compound & space group & case & expt. & method & V/N [Å3/atom] \\
\hline
Hf$_{2}$TiCrN$_{4}$ & P2/m, #10 & - & - & DFT-PBE & 10 \\
TaWCo$_{6}$ & P4/mmm, #123 & -2.4% uniaxial strain parallel to [110] & - & PET-OMat-S (machine-learned potential) & 12 \\
NiRu & R-3m, #166 & (0001) in-plane biaxial strain of +2.4% & - & CHGNet 0.3.0 (machine-learned potential) & 13 \\
InGe & I-4m2 & - & - & DFT-r2SCAN & 23 \\
RhCuAl$_{2}$ & P4/mmm, #123 & (001) in-plane biaxial strain of -2% & - & DFT-PBE & 13 \\
ordered SbP$_{1.5}$As$_{0.5}$Ga & Pm, #6 & - & - & DFT-r2SCAN & 27 \\
Sc$_{3}$GaO$_{6}$ & R3, #146 & - & - & PET-OMat-S (machine-learned potential) & 11 \\
Si7C & P-43m & +0.8% biaxial strain in the (111) plane & - & DFT-PBEsol & 17 \\
IrZn & P6$_{3}$/mmc, #194 & - & - & DFT-PBEsol & 17 \\
PbAl$_{2}$HfO$_{6}$ & Imm2, #44 & - & - & MACE-MPA-0+D3(BJ) (machine-learned potential) & 11 \\
ThCr2Si2-type BaRu$_{2}$As$_{2}$ & I4/mmm, #139 & (001) in-plane biaxial strain of -2.25% & - & SCAN & 21 \\
InGaNSb & Pmm2 & - & - & DFT-PBEsol & 21 \\
GeSiN$_{2}$O & P2$_{1}$, #4 & (100) in-plane biaxial strain of +0.75% & - & DFT-PBE & 13 \\
NbTaCSi & R3m, #160 & - & - & DFT-PBE & 14 \\
MgZn$_{2}$O$_{3}$ & P3m1, #156 & (0001) in-plane biaxial strain of +1.5% & - & DFT-PBE & 13 \\
zinc-blende CuCl & F-43m & +2% uniaxial strain along [001] & unstrained CuCl (F-43m): volume = 19.90 Å³/atom (diffraction) & DFT-PBEsol & 19 \\
Si$_{3}$GeSn$_{2}$ & P3m1, #156 & - & - & rev-vdW-DF2 & 26 \\
ordered PbZr$_{0.5}$Ti$_{0.5}$O$_{3}$ & Fm-3m, #225 & pressurized to 5 GPa & - & DFT-r2SCAN & 13 \\
La$_{3}$Ti$_{2}$AlO$_{9}$ & P4/mmm, #123 & (100) in-plane biaxial strain of +2% & - & DFT-r2SCAN & 12 \\
NiAl2 & P-3m1 & - & - & DFT-PBEsol & 14 \\
ordered In$_{0.75}$Al$_{0.25}$As & Cc, #9 & - & - & DFT (LDA) & 26 \\
ordered LiTa$_{0.5}$Nb$_{0.5}$O$_{3}$ & R-3, #148 & (0001) in-plane biaxial strain of +1.2% & - & DFT-PBEsol & 11 \\
ordered CdS$_{0.5}$Se$_{0.25}$Te$_{0.25}$ & Pmmm, #47 & - & - & PET-OMAD-S (machine-learned potential) & 22 \\
Cd$_{6}$S$_{2}$Se$_{3}$Te & P3m1, #156 & - & - & DFT (LDA) & 27 \\